First-principles data

1. sodium hexafluoroantimonate(V) (NaSbF₆) (space group Fm-3m, cubic), under an applied pressure of 1.5 GPa: DFT-PBEsol atomic volume 18 Å³ per atom [measured: NaSbF6 (Fm-3m) at ambient pressure: volume = 17.13 Å³/atom (diffraction)]